Simulation summary

NbWCN (space group P3m1), at 12 GPa by LDA → DOS within ~0.2 eV of EF 0.447 states/eV per atom
tetragonal Fe-Co compound FeCo₈ (space group I4/mmm), -2% strain applied along the [100] axis by PBEsol → calculated VBM–CBM gap 0.00 eV
hexagonal Co₆In₂SnSb (cobalt indium tin antimonide) (space group P6̄m2) by BLYP → total magnetic moment per atom 0.55 μB/atom
Co2Pt5Ni3 (space group C2/m), +1.6% biaxial strain in the (001) plane by r²SCAN-L → total magnetic moment per atom 0.80 μB/atom
Y3GaO6 (space group Cmc21), -1% biaxial strain in the (001) plane by HSE06 → volume per atom 13.0 Å³ per atom
Ti2TaNbCo12 (space group P4/mmm), +1.6% uniaxial strain along [100] by r2SCAN → DOS within ~0.4 eV of EF 1.015 states/eV per atom, strain energy Es 2.217 meV/atom, uniaxial tensile stress (negative in compression) 4.041 GPa
CoPt2Zn (space group P4mm) by PBEsol+DMFT → maximum long-time d-shell magnetic moment in the paramagnetic phase 1.255 Bohr magnetons, largest equal-time local magnetic moment of any d shell 1.697 Bohr magnetons, quasiparticle mass renormalization 3.377
Ti2MoGe6 (space group C222), -0.5% biaxial strain in the (001) plane by r2SCAN → longest center-to-vertex distance in the Mo coordination polyhedron 2.820 Å, ε⊥ (normal to the (001) plane) 0.165 %
trigonal Pt-Zn-Al compound Pt₂ZnAl₂ (space group P3̄m1), pressurized to 8 GPa by vdW-DF3-opt2 → DOS within ~0.2 eV of EF 0.301 states/eV per atom
hexagonal La-Li-In compound LaLiIn (space group P6₃/mmc) by PET-MAD-S 1.6 (machine-learned potential) → lowest ω_opt(Γ) (< 0 if imaginary) 66.70 cm^-1
tetragonal Mn₂Cu₉Sb (manganese copper antimonide) (space group P4/mmm), pressurized to 3 GPa by r2SCAN → volume per atom 12.9 Å³ per atom
orthorhombic tin monoselenide (space group Pnma), uniaxially strained by +1.5% along [001], zero transverse strain by HSE06 → calculated lowest direct bandgap 1.480 eV [experiment: unstrained SnSe (orthorhombic layered Pmcn, Pnma): smallest direct gap 1.05 eV (300 K, polarised white-light reflection/transmission)]
tetragonal V-Ru-Co-Ga compound VRuCoGa (space group P4mm) by HSE06 → polycrystalline transverse sound velocity 3.292 km s⁻¹, Debye temperature from elastic constants 464.9 K
rhombohedral cesium hexafluorotantalate(V) (space group R3̄m) by HSE06+BSE → exciton binding energy (lowest direct state) 4.280 eV, first bright exciton energy EX 4.813 eV, optical absorption threshold at 10 per micron 6.445 eV, R(589 nm) 4.221 %, n at 589 nm 1.517
rhombohedral V₃Mn₃Sb₂ (vanadium manganese antimonide) (space group R32) by MGGAC (remark: doubtful: a missing or small moment may come from starting with too little spin, or none) → DOS within ~0.2 eV of EF 0.857 states/eV per atom
MoCuCo (space group P21/m) by HSE06 → DOS within ~0.2 eV of EF 0.229 states/eV per atom